First-principles data

Crystal, Space group, Case, Theory, Average volume per atom [Å3/atom], lab value
L12 Cu3Al, -, -, OFR2, 12, -
wurtzite BP, P63mc, +1.5% biaxial strain in the (11-20) plane, WC, 12, unstrained BP (F-43m): volume = 11.77 Å³/atom (diffraction)
ScPdNi4, F-43m, uniaxially strained by +3% along [110], DFT (LDA), 12, -
Mg2Zn2S3Te, P3m1, P = 4 GPa, r2SCAN0, 22, -
Ti4CuZn, P4/mmm, -, DFT-PBEsol, 15, -
Hg3ZnS3Te, R3m, -, r2SCAN+D3(BJ)-ATM, 26, -
ScBiAs2O8, Pnc2, -, HISS, 12, -
Cs3Au2I, Immm, -, DFT-r2SCAN, 52, -
HfAuAl, F-43m, (001) in-plane biaxial strain of +0.5%, DFT-PBEsol, 20, -
GdIr2Ga2, I4/mmm, -1% uniaxial strain along [001], DFT-PBEsol, 18, -
V2Co, I4/mcm, -, optB88-vdW, 13, -
ScMoN3, Cmcm, -, DFT-PBEsol, 12, -
Cd2HgZn2Te5, R3m, -, DFT-HSE06, 33, -
CdMg2S2Se, Imm2, -, PBEsol+U, 24, -
BaPtSnGe2, I4mm, -, BEEF-vdW, 25, -
In2AlAs2Sb, Imm2, -, PET-OMat-S (machine-learned potential), 30, -
ZrCl4, I-42m, at 2 GPa, HSE06+D3, 28, ZrCl4 (P2/c) at ambient pressure: volume = 27.82 Å³/atom (diffraction)
Ba3SrHf4O12, Amm2, -, DFT-r2SCAN, 14, -
ScInSe2, P6_3/mmc, (0001) in-plane biaxial strain of -1%, DFT-r2SCAN, 25, -
Hf2CuNi3Al2, P-4m2, -, PET-OMat-S (machine-learned potential), 14, -
La2Zn2AsP, C2/m, -, DFT-r2SCAN, 22, -
BaZnOS, P3m1, -, r2SCAN+D3(BJ)-ATM, 21, "BaZnOS (Cmcm): volume = 19.47 Å³/atom (240 K, diffraction)"
ordered Sn0.6Ge0.2Si0.2, R3m, -, SevenNet-l3i5 (machine-learned potential), 30, -
YSc2N, R-3m, -, DFT-HSE06, 20, -
K4H3F, I4/mmm, -, DFT-PBEsol, 21, -
Cu2CdSnS2Se2, C2, -, DFT-r2SCAN, 23, -
GaAlBP3, C2221, -, PET-MAD-S 1.6 (machine-learned potential), 17, -
LaRhPdAu, Pmmm, -, DFT-r2SCAN, 19, -
Sr5CaSn2O2, I4/mmm, -, DFT-HSE06, 26, -
RbMgH2F, P4/mmm, -, PET-OMAD-S (machine-learned potential), 14, -
ScInW2N6, Pm, (100) in-plane biaxial strain of -3%, DFT (LDA), 13, -
Al2S2ClBr, Cm, -, PET-OMat-S+D3(BJ) (machine-learned potential), 25, -